Computed values

Calculations on WVS2Se2 (P-6m2) with r²SCAN+D3(BJ)+SOC yield a net magnetic moment μ of 0.16 μ_B/atom.
As measured, unstrained CrPt3 (Cu3Au type, Pm-3m) has a saturation moment per atom of 0.545 μB (0 K, ordered state). With r²SCAN+SOC, we obtain for L12-ordered CrPt3 ((110) in-plane biaxial strain of +2.25%) a net magnetic moment μ of 0.76 μ_B/atom.
Calculations on WVS3Se (P3m1, trigonal) with PBEsol+SOC yield a net magnetic moment μ of 0.12 μ_B/atom.
With LDA (VWN), we obtain for MgMnPt2 (Pmmm, orthorhombic) a net magnetic moment μ of 0.00 μ_B/atom.
Calculations on alpha-titanium tribromide with DFT-r2SCAN yield a net magnetic moment μ of 0.25 μ_B/atom.
Calculations on CoNiTe2O2 (P4mm) (+2.4% biaxial strain in the (001) plane) with TASK yield a net magnetic moment μ of 0.61 μ_B/atom.
With DFT-r2SCAN, we obtain for FePt4 (I4/m, tetragonal) a net magnetic moment μ of 0.95 μ_B/atom.
With DFT-r2SCAN, we obtain for Fr2MoOBr5 (I4mm, tetragonal) a net magnetic moment μ of 0.11 μ_B/atom.
With mTASK, we obtain for RbVCl3 (P63/mmc) (remark: not the ground state) a net magnetic moment μ of 0.60 μ_B/atom.
With WC, we obtain for HfVSi2O7 (C2, monoclinic) (3 GPa) a net magnetic moment μ of 0.27 μ_B/atom.
With AM05, we obtain for RbFeO6Cl (P312) a net magnetic moment μ of 0.22 μ_B/atom.
In the lab, VPt3 (I4/mmm) shows a saturation moment per atom of 0.025 μB (4.2 K, high-field magnetization to 150 kOe). Calculations on D022 VPt3 with WC yield a net magnetic moment μ of 0.14 μ_B/atom.
When GdCo3B2 (P6/mmm) is measured, the saturation moment per atom is 1.08 μB. Calculations on GdCo3B2 (P6/mmm) with LDA+U yield a net magnetic moment μ of 1.17 μ_B/atom.
Calculations on HfFeS2 (P-31m) with DFT-PBEsol (remark: not the ground state) yield a net magnetic moment μ of 0.56 μ_B/atom.
With DFT-r2SCAN, we obtain for CaVNiAs2 (I-4m2) a net magnetic moment μ of 0.25 μ_B/atom.
Calculations on CrN (P-62m) with DFT-PBEsol yield a net magnetic moment μ of 0.22 μ_B/atom.
When unstrained Mn2FeGa (tetragonal Heusler (D0_22-type), I4/mmm) is measured, the saturation moment per atom is 0.1775 μB (5 K, magnetometry). With DFT (LDA), we obtain for cubic Mn2FeGa (-3% biaxial strain parallel to (001), zero out-of-plane strain) (remark: doubtful) a net magnetic moment μ of 0.29 μ_B/atom.
Calculations on NiCN2 (nickel carbodiimide) (P-6m2, hexagonal) with AM05 yield a net magnetic moment μ of 0.00 μ_B/atom.
With DFT-r2SCAN, we obtain for Fe6GaGe (P4/mmm, tetragonal) a net magnetic moment μ of 1.87 μ_B/atom.
With rev-vdW-DF2, we obtain for Sr3MgCo2O6 (C2, monoclinic) (remark: not the ground state) a net magnetic moment μ of 0.50 μ_B/atom.
With rVV10, we obtain for NiPSe3 (nickel phosphorus triselenide) (C2/m, monoclinic) (remark: not the ground state) a net magnetic moment μ of 0.34 μ_B/atom.
With MS-B86bl, we obtain for AlB2-type chromium diboride (shear strain of +1.5% between the [1-100] and [11-20] directions) a net magnetic moment μ of 0.64 μ_B/atom.
With PBEsol+U, we obtain for YNiO3 (yttrium nickelate) (R-3c, rhombohedral) (lattice parameters set to LaNiO3 values) a net magnetic moment μ of 0.20 μ_B/atom.
In experiments on unstrained Cu2MnSnS4 (I-42m), the saturation moment per atom is 0.5875 μB (in a saturating field, 1.4 K, vibrating-sample magnetometry). Calculations on stannite-type copper manganese tin sulfide (+1.5% biaxial strain parallel to (110), zero out-of-plane strain) with DFT-PBEsol yield a net magnetic moment μ of 0.60 μ_B/atom.
Calculations on Er3InO (Pm-3m, cubic) (lattice parameters set to Sc3InO values) with DFT-PBEsol yield a net magnetic moment μ of 1.46 μ_B/atom.
With DFT-HSE06, we obtain for Ti3NbCu2 (P4/mmm) (on the lattice of Ti3NbPd2) a net magnetic moment μ of 0.53 μ_B/atom.
With DFT-r2SCAN, we obtain for ScRuCo2C (P4/mmm, tetragonal) a net magnetic moment μ of 0.32 μ_B/atom.
In the lab, Ni (Fm-3m) shows a saturation moment per atom of 0.6 μB (bulk value). Calculations on hcp nickel (P6_3/mmc, hexagonal) with DFT-HSE06 (remark: doubtful: the cell isn't fully relaxed) yield a net magnetic moment μ of 0.82 μ_B/atom.
With DFT-PBEsol, we obtain for Ag2TiCrS4 (P2/m) (on the lattice of Na2TiCrS4) a net magnetic moment μ of 0.29 μ_B/atom.
Calculations on Sc2MnRu2Sn (P-3m1) with DFT-r2SCAN yield a net magnetic moment μ of 0.49 μ_B/atom.
Calculations on VNi2Zn (P4/mmm, tetragonal) (lattice parameters set to VRu2Zn values) with DFT-r2SCAN yield a net magnetic moment μ of 0.67 μ_B/atom.
With WC, we obtain for Mn2CoAl3 (P4/mmm, tetragonal) a net magnetic moment μ of 0.78 μ_B/atom.